First-principles data

compound	space group	case	method	remark	result	measured
wurtzite zinc telluride	P6₃mc	biaxially strained by -3.6% in the (0001) plane, cell otherwise fixed	PET-MAD-S 1.6 (machine-learned potential)	-	energy relative to the unstrained cell 28.96 meV/atom; mean in-plane stress, positive in tension -4.902 GPa	-
CrB-type tantalum monoboride	-	-	PBEsol	-	electron-phonon coupling constant λ 0.239; electrons' mean free path at 300 K 18.00 nm	-
Al₂MoRh	P4/mmm	-	r²SCAN	without LO-TO splitting	highest zone-center phonon frequency 399 cm⁻¹	-
double perovskite Cs2AgInBr6	Fm-3m	on the lattice of Cs2AgBiBr6	r²SCAN	-	mean distance to the nearest neighbour 3.012 Å; mean distance from the In site to its 6 nearest neighbours 2.738 Å	-
β1-AlCu₃	Fm-3m	pressure: 10 GPa	PBE	-	density of states within about 0.2 eV of the Fermi level 0.265 states/eV per atom; mean Fermi velocity 11.80 10⁵ m/s	-
rocksalt yttrium nitride	-	-	r²SCAN	-	calculated band gap 0.6 eV	band gap 1.5 eV
beta-gallium nitride	-	-	LDA	-	volume 12 Å³ per atom	GaN (P63mc): volume 11.52 Å³/atom (diffraction)
CdGeO3 ilmenite	R-3	-	PET-OMat-S (machine-learned potential)	-	volume 12 Å³ per atom	CdGeO3 (C2/c): volume 12.98 Å³/atom (diffraction)
2H-tin disulfide	P-3m1	+1% (0001) biaxial strain	GW (G₀W₀@PBE)	-	calculated band gap 1.8 eV	unstrained SnS2 (2H polytype, hexagonal layered, P-3m1): band gap 2.25 eV (single crystal, 300 K, FTIR optical absorption)
boron nitride	F-43m	+1% (001) biaxial strain	PBE+D3(BJ)	-	volume 6 Å³ per atom	unstrained BN (F-43m): volume 5.91 Å³/atom (diffraction)
N₃Ti₂Zr	I4/mmm	-	r²SCAN	-	resistivity times mean free path, ρλ (along c) 17.58 10⁻¹⁶ Ω m²	-
AlBPSb	P3m1	pressure: 9 GPa	PBEsol	-	change in volume -7.978 %	-
rocksalt hafnium nitride	Fm-3m	-1.2% (110) biaxial strain	r²SCAN	-	volume 11 Å³ per atom	unstrained HfN (Fm-3m): volume 11.53 Å³/atom (diffraction)
Be₄S₃Te	P-43m	-	PBEsol	-	transverse speed of sound in a polycrystal 4.113 km/s; elastic Debye temperature 537.5 K	-
zinc-blende CdS	F-43m	-3.6% biaxial strain in the (001) plane, other dimensions held	HSE06@PBE	-	calculated band gap 2.2 eV	unstrained CdS (sphalerite, F-43m): band gap 2.42 eV (298 K)
NaMgAs	P4/nmm	+2% biaxial strain in the (001) plane	LDA	-	hole mass (harmonic mean over directions) 0.250 m_e; energy relative to the unstrained cell 3.850 meV/atom; mean in-plane stress, positive in tension 1.390 GPa	-
CaNi₂P₂	I4/mmm	-	LDA	-	formation energy -1.0 eV per atom	-
lanthanum yttrium oxide	P3m1	pressure: 6 GPa	PBEsol	-	change in volume -4.200 %	-
ZrHfN2	R-3m	-	PBEsol	-	elastic Debye temperature 576.0 K	-
D022 Ga₃Ta	-	-	SevenNet-l3i5 (machine-learned potential)	-	volume 16 Å³ per atom	volume 16.05 Å³/atom (diffraction)
zincblende beryllium selenide	F-43m	pressure: 3 GPa	GW (G₀W₀@PBE)	-	calculated band gap 3.7 eV	BeSe (F-43m) at ambient pressure: band gap 4.2 eV
MgO₂Zn	P-4m2	-0.8% (100) biaxial strain	PBEsol	-	mean electron effective mass 0.26 electron masses	-
antimony thiophosphate	I-4	-	PET-MAD-S 1.6 (machine-learned potential)	-	volume 25 Å³ per atom	SbPS4 (P-1): volume 25.58 Å³/atom (293 K, diffraction)
H₄HfTi	P4/mmm	-	LDA	-	bulk modulus 160 GPa	-
A15 AuTa₃	Pm-3n	-	r²SCAN	-	density 17.39 g/cm³; mean distance to the nearest neighbour 2.681 Å; lattice constant a 5.208 Å; mean distance from the Ta site to its 14 nearest neighbours 3.027 Å	a = 5.224 Å (A15)
γ′-Co₃Ta	-	-	PBEsol	-	resistivity at 300 K 12 μΩ cm	-
orthorhombic iron disulfide	-	-	PBEsol	-	density 5.103 g/cm³; mean distance to the nearest neighbour 2.195 Å; lattice constant a 4.371 Å; lattice constant b 5.338 Å; lattice constant c 3.347 Å; mean distance from S to its 4 nearest neighbours 2.216 Å	density 4.89 g/cm³ (marcasite, specific gravity), a = 4.445, b = 5.425, c = 3.386 Å (diffraction, on the paper's own axes)
AlInN₃Sc	P3m1	-	PBEsol	-	elastic constant C13 99.46 GPa; elastic constant C33 438.9 GPa; elastic constant C44 113.1 GPa; Poisson's ratio (Hill average) 0.248; longitudinal speed of sound in a polycrystal 8.058 km/s; transverse speed of sound in a polycrystal 4.663 km/s	-
CaGaHSi	P3m1	+1.5% (0001) biaxial strain	MACE-MPA-0 (machine-learned potential)	without LO-TO splitting	highest zone-center phonon frequency 1180 cm⁻¹	-
AlBP2	P3m1	-3% uniaxial strain along [1-100]	PET-OMat-S (machine-learned potential)	-	energy relative to the unstrained cell 7.092 meV/atom; uniaxial stress, positive in tension -4.566 GPa	-
Ge₂HfNb	P4/mmm	-	r²SCAN	without LO-TO splitting	highest zone-center phonon frequency 251 cm⁻¹	-
AlB2-type magnesium diboride	-	-	r²SCAN	-	density of states within about 0.2 eV of the Fermi level 0.219 states/eV per atom; mean Fermi velocity 8.732 10⁵ m/s; Drude plasma energy (mean over directions) 7.114 eV; Drude plasma energy (in the basal plane) 7.264 eV; Drude plasma energy (along c) 6.803 eV; resistivity times mean free path, ρλ (mean over directions) 9.266 10⁻¹⁶ Ω m²	plasma energy 6.3 eV (roughly, along c, from the spectral weight below 1.7 eV, at room temperature, by ellipsometry and reflectivity, on a single crystal), plasma energy 6.3 eV (in the basal plane, 295 K, ellipsometry and reflectivity)